Calculated properties

With DFT-LDA, we obtain for MoFe5 in P-62m a density of states within about 0.2 eV of the Fermi energy of 1.175 states/eV per atom and a maximum local spin moment of 0.000 μB. With rev-vdW-DF2, we obtain for bismuth germanate in I4/mmm a volume of 12.1 Å³ per atom. Experimentally, Bi4Ge3O12 (I-43d) has a volume of 15.34 Å³/atom (diffraction).